Computed values

crystal & space group & system & method & remark & result & measured \\
\hline
(110)-oriented Si$_4$C surface & I4$_1$/amd & t$_{film}$ = 9.9 Å & DFT (LDA) & - & calculated band gap 0.00 eV & Si0.8C0.2 (alloy, amorphous): band gap = 2.0 eV (film, plasma-deposited from SiH4 and C2H4) \\
KNaTl2Br4 & P2/m & Cd substituting for Tl (site 1 of 2), 1 in 8 & TASK & - & calculated gap between filled and empty levels 2.314 eV & - \\
MoP2 & Cmc21 & - & DFT-PBEsol & - & density of states within about 0.4 eV of the Fermi level 0.172 states/eV per atom & - \\
YSc$_2$Al$_3$N$_6$ & P$\bar{3}$m1 & Cd-for-Sc substitution, 1/8 substitution & DFT (r2SCAN) & - & calculated widest gap near the Fermi level 0.506 eV; calculated gap between filled and empty levels 0.000 eV & - \\
Sc$_6$P$_3$Sb$_2$Bi & C2/m & - & PET-MAD-S 1.6 (machine-learned potential) & - & energy of formation -1.34 eV per atom & - \\
(110)-oriented Ti$_3$Se$_4$ surface & C2/m & t$_{film}$ = 13.3 Å & optB88-vdW & - & work function 4.73 eV & - \\
(010)-oriented TiNbAl$_6$ surface & C2/m & t$_{film}$ = 7.6 Å & DFT (r2SCAN) & - & mean distance to the nearest neighbour 2.680 Å; distance between the film's outermost nuclei 5.785 Å; shortest distance between two atoms 2.657 Å & - \\
Ni$_3$Cu$_2$Al & P$\bar{3}$ & neutral H in an interstitial position, 36 atoms per supercell & r²SCAN+rVV10 & - & density of states within about 0.4 eV of the Fermi level 0.724 states/eV per atom & - \\
(100)-oriented NiHfAs$_2$ surface & P4/nmm & t$_{film}$ = 3.8 Å & DFT (LDA) & - & work function 5.40 eV & - \\
CdPSe$_2$S & - & Br-for-Se substitution in a sheet, 1/12 substitution & DFT (r2SCAN) & doubtful & substitution energy 0.41 eV & - \\
PbSiGe$_2$ & Amm2 & - & hybrid DFT (HSE06) & - & calculated band gap 0.00 eV & - \\
AgSbS2 & Pnma & - & hybrid DFT (HSE06) & - & calculated smallest direct gap 1.969 eV; hole mass (harmonic mean over directions) 1.437 m_e & AgSbS2 (miargyrite, monoclinic, Cc): band gap = 1.72 eV (powder, diffuse reflectance spectroscopy) \\
PtPd$_6$Au & P4/mmm & Cu-for-Pt substitution, 1/4 substitution & DFT (r2SCAN) & - & lattice constant a 3.936 Å; lattice constant c 7.833 Å; mean distance from the doped site to its 12 nearest neighbours 2.733 Å; change in volume per atom -0.634 % & - \\
(001)-oriented Ag$_2$PO$_4$ surface & Fddd & t$_{film}$ = 8.9 Å & HSEsol & - & work function 7.48 eV & - \\
Hf$_3$Pd$_4$Ge$_2$Si$_2$ & C2/m & neutral O in an interstitial position, 33-atom simulation cell, with respect to the elemental phases & hybrid DFT (HSE06) & doubtful: it includes the strain energy of another functional's geometry & defect formation energy -1.91 eV & - \\
SnGeSi$_5$C & I$\bar{4}$ & - & PET-MAD-S 1.6 (machine-learned potential) & - & bulk modulus 94 GPa & - \\
PdZn$_5$ & P$\bar{6}$2m & neutral Zn vacancy (next to 3 Pd and 9 Zn), 36 atoms per supercell & DFT (r2SCAN) & - & mean outward shift of the defect site's first shell of neighbours -0.051 Å; largest shift of a host atom 0.092 Å & - \\
Ruddlesden-Popper Rb$_3$Cd$_2$Cl$_7$ & - & - & DFT-PBEsol & - & mean electron mass 0.42 electron masses & - \\
zinc-blende InP & F-43m & neutral O interstitial, 32-atom cell & DFT (r2SCAN) & - & largest shift of a host atom 0.525 Å & - \\
Sc$_5$ZrP$_6$ & C2/m & neutral P vacancy (site 2 of 2), 36-atom simulation cell, with respect to the elemental phases & DFT (LDA) & doubtful: it includes the strain energy of another functional's geometry & defect formation energy 3.49 eV & - \\
(100)-oriented K$_2$MgGeS$_4$ surface & I$\bar{4}$2m & t$_{film}$ = 3.8 Å & hybrid DFT (HSE06) & - & surface energy 0.23 J/m² & - \\
(001)-oriented WInO$_4$ surface & P2$_1$/c & t$_{film}$ = 10.6 Å & DFT-PBEsol & - & surface energy 0.52 J/m² & - \\
LaW$_8$C$_9$ & Cc & intermediate pair configuration & hybrid DFT (HSE06) & - & density of states within about 0.4 eV of the Fermi level 0.293 states/eV per atom & - \\
NbV$_3$O$_{10}$ & Pm & Ta-for-vanadium substitution (site 1 of 3), dopant: Ta, 16.7% & hybrid DFT (HSE06) & - & calculated widest gap near the Fermi level 3.214 eV; calculated gap between filled and empty levels 3.214 eV & - \\